Simulation summary

In2PBi (space group #160), (11-20)-oriented surface, 6.6 Å film by DFT-PBEsol (remark: doubtful: the gap is so narrow that the bands may be crossed or inverted) => calculated band gap Eg 0.11 eV
CuNiSe2S2 (space group #10), (110)-oriented surface, 5.8 Å film by DFT-PBEsol => surface energy 0.26 J/m2
Al2Th (space group #227), Al-site Zn (ZnAl), 1 in 16 by DFT (LDA) => density of states within about 0.4 eV of the Fermi energy 0.853 states/eV per atom
InYN2 (space group #141), (001)-oriented surface, 11.6 Å film by DFT-PBEsol => valence band maximum below the vacuum level 3.82 eV
BiSbI6 (space group #146), 2D form, 2 layers by PBEsol+D3 => calculated minimum direct band gap 2.188 eV
ordered Zr0.5Ti0.5O2 (space group #11) by DFT-PBEsol => max. Γ phonon freq. (computed cell) 720.5 cm⁻¹
AlMoTiC (space group #187), neutral Al on the Mo site (AlMo), 32-atom cell, from the pure elements by DFT (LDA) => E_form 1.19 eV
AlSc2N3 (space group #11), neutral missing Sc atom (VSc) (site 1 of 2), 24-atom cell by DFT (LDA) (remark: doubtful) => cell spin magnetic moment 0.178 μB, largest atomic spin magnetic moment 0.032 μB
Ni2PtPdGe2Si2 (space group #6) by WC (remark: doubtful: it includes the strain energy of another functional's geometry) => formation energy referenced to the Pmn21 phases of PdNiGeSi and PtNiGeSi -0.408 meV/atom
W2MoSiGe5 (space group C2), (001) surface, 6.7 Å film by DFT-PBEsol => surface energy 1.65 J/m2
BAs (space group #156), 2D form, 4 layers by HSE06@PBE => calculated minimum direct band gap 1.014 eV [lab value: bulk BAs (F-43m): smallest direct gap = 4.12 eV (298 K, ellipsometry)]
Au4Cr (space group #87), (110)-oriented surface, 4.6 Å film by RPBE (remark: doubtful: it includes the strain energy of another functional's geometry) => surface energy 1.05 J/m2
ordered Ga0.6Al0.4Sb (space group #8), Al-site Zn (ZnAl) (site 2 of 2), 1 in 6 by DFT-PBEsol (remark: doubtful: it includes the strain energy of another functional's geometry) => ΔE_sub 0.66 eV
B2 AlNi, (110)-oriented surface, 12.3 Å film by DFT-PBE => mean distance to the closest neighbouring atom 2.474 Å, height difference between the highest and lowest nuclei in the film 10.39 Å, separation of the closest pair of atoms 2.420 Å
NbTaLi2O6 (space group #148), (11-20)-oriented surface, 7.7 Å film by DFT (r2SCAN) => electron affinity (EA) 3.99 eV
KCl, (001)-oriented surface, 15.6 Å film by PBE+D3(BJ) => electron affinity (EA) 1.15 eV [lab value: KCl (Fm-3m): electron affinity = 0.6 eV (published photoelectric threshold minus luminescence-excitation gap)]
CaSeO3 (space group Pnma) by MACE-MPA-0 (machine-learned potential) => heat of formation -2.04 eV atom⁻¹
WMoS4 (space group Cm), sheet, 2 layers by HSE06@PBE => calculated minimum direct band gap 2.248 eV [lab value: bulk WMoS4 (alloy, P63/mmc): smallest direct gap = 1.85 eV (photoluminescence)]
NbMo3S8 (space group P-6m2), neutral S interstitial, 36-atom cell, from the pure elements by optB88-vdW (remark: doubtful: it includes the strain energy of another functional's geometry) => E_form 2.60 eV
ordered Sc0.5Al0.5N (space group #8) by DFT-PBE => calculated minimum direct band gap 2.886 eV
Ta2TiMgO8 (space group #3), Ta-site Nb (NbTa) (6-fold site), 1 in 4 by DFT-PBEsol => ΔE_sub 0.67 eV
Ni2Co4Rh (space group #160), (11-20)-oriented surface, 3.8 Å film by DFT-PBE => mean distance to the closest neighbouring atom 2.352 Å, height difference between the highest and lowest nuclei in the film 2.609 Å, separation of the closest pair of atoms 2.237 Å
SnGe2O6 (space group #15), (001)-oriented surface, 10.6 Å film by DFT (LDA) => valence band maximum below the vacuum level 7.50 eV
cubic SrTiO3 (space group Pm-3m), neutral Sr-on-Ti antisite, 40-atom cell, from the pure elements by SevenNet-0 (machine-learned potential) => E_form 9.29 eV
ordered AlTe0.5Se0.5 (space group #160), 2D form, 4 layers by hybrid DFT (HSE06) => calculated minimum direct band gap 2.199 eV
NiAs-type ZrTe (space group P63/mmc), (11-20) surface, 7.5 Å film by DFT-PBE => mean distance to the closest neighbouring atom 2.827 Å, height difference between the highest and lowest nuclei in the film 6.184 Å, separation of the closest pair of atoms 2.751 Å
3R-MoS2 (space group R3m), sheet, 5 layers by HSE06@PBE (remark: doubtful) => electron affinity (EA) 4.16 eV [lab value: MoS2 (P63/mmc): electron affinity = 4 eV]
rutile SnO2 (space group P42/mnm), (110) surface, 16.8 Å film by DFT-PBE => calculated band gap Eg 0.76 eV [lab value: SnO2 (P42/mnm): band gap = 3.6 eV (n-type)]
WC-type MoP, (11-20)-oriented surface, 4.8 Å film by PET-MAD-S 1.6 (machine-learned potential) => surface energy 2.36 J/m2
zinc-blende BN by LAK (remark: doubtful: it includes the strain energy of another functional's geometry) => heat of formation -1.28 eV atom⁻¹ [lab value: formation enthalpy = -266.9 kJ/mol, or -1.383 eV/atom (powder, 298.15 K, fluorine bomb calorimetry)]
AlGa2P3 (space group #156), (11-20)-oriented surface, 5.8 Å film by DFT-PBE => mean distance to the closest neighbouring atom 2.358 Å, height difference between the highest and lowest nuclei in the film 4.313 Å, separation of the closest pair of atoms 2.337 Å
ordered TaAs0.5P0.5 (space group #187) by DFT-PBE => cell volume per atom 16.8 A^3/atom